Simulation summary

Experimentally, MgNi3C (Pm-3m) has a bulk modulus of 156.9 GPa (powder, synchrotron XRD in a diamond anvil cell to 32 GPa). With GGA-PBEsol, we obtain for MgNi3C (Pm-3m) a B0 of 194 GPa.

With r²SCAN+rVV10, we obtain for Li₇SbS₂ (Imm2) a B0 of 34 GPa.

With r²SCAN, we obtain for NbNa₄O₅ (P1̄) a B0 of 63 GPa.

With GGA-PBEsol, we obtain for Co10Be11Al5 (P4/mmm) a B0 of 185 GPa.

Calculations on LiSi₂N₃ (Cc) with r²SCAN yield a B0 of 182 GPa.

With r²SCAN, we obtain for Mn₃V₂C₃ (C2/m) a B0 of 165 GPa.

Calculations on Cs₂SiH₆ (Fm3̄m) with r²SCAN yield a B0 of 17 GPa.

With r²SCAN, we obtain for Co₂CN₃ (P4̄m2) a B0 of 115 GPa.

Calculations on Sn₂Ru₄TaLu (R3̄m) with r²SCAN yield a B0 of 209 GPa.

Calculations on Al₃FeSi₂ (Pbcn) with r²SCAN yield a B0 of 126 GPa.

With r²SCAN, we obtain for SrNaP (P4/nmm) a B0 of 40 GPa.

When LiCoO2 (R-3m) is measured, the bulk modulus is 149.2 GPa. With r²SCAN+U, we obtain for LiCoO2 (Pna21) a B0 of 89 GPa.

Calculations on HfRh2Sn2 (Pmmn) with r²SCAN yield a B0 of 142 GPa.

Calculations on GaFeNiZnO₅ (Pm) with r²SCAN+U yield a B0 of 154 GPa.

With r²SCAN, we obtain for Ta6AlBi (F4132) a B0 of 166 GPa.

Calculations on ScZnCH (R-3m) with r²SCAN yield a B0 of 134 GPa.

With r²SCAN, we obtain for Pd₂Ir₂Co₁₃B₂ (P2/m) a B0 of 215 GPa.

With r²SCAN+rVV10, we obtain for Hf2TiO3 (P-62m) a B0 of 237 GPa.

Calculations on RuNi₂Na₃O₆ (Fddd) with r²SCAN+U yield a B0 of 126 GPa.

Calculations on silicon monotelluride (SiTe) (Cmc2₁) with r²SCAN+rVV10 yield a B0 of 28 GPa.

With r²SCAN+U, we obtain for MoCoF₅ (I4̄) a B0 of 33 GPa.

With r²SCAN, we obtain for Ti4N5 (I4/m) a B0 of 236 GPa.

With r²SCAN+U, we obtain for Ni3Fe2CrO7F (Imma) a B0 of 179 GPa.

With r²SCAN+U, we obtain for TiCa₃O₄ (R3̄m) a B0 of 127 GPa.

With r²SCAN+rVV10, we obtain for Bi₄In₃ZnLi (P4̄2m) a B0 of 39 GPa.

Calculations on Pa₂AsS (R3̄m) with r²SCAN yield a B0 of 132 GPa.

With r²SCAN+U, we obtain for Li5Co5Fe2Al2O14 (P2/m) a B0 of 158 GPa.

With r²SCAN+rVV10, we obtain for calcium scandium oxide (CaSc₂O₄) (Pnma) a B0 of 161 GPa.

Calculations on V₃Mg₂S₅ (P6̄m2) with r²SCAN yield a B0 of 92 GPa.

Calculations on orthorhombic perovskite yttrium orthocobaltite with r²SCAN+U yield a B0 of 219 GPa.

Calculations on CuFeO(AsO4) (Pnma) with r²SCAN+U yield a B0 of 130 GPa.

With r²SCAN, we obtain for RhScB (P6̄2m) a B0 of 184 GPa.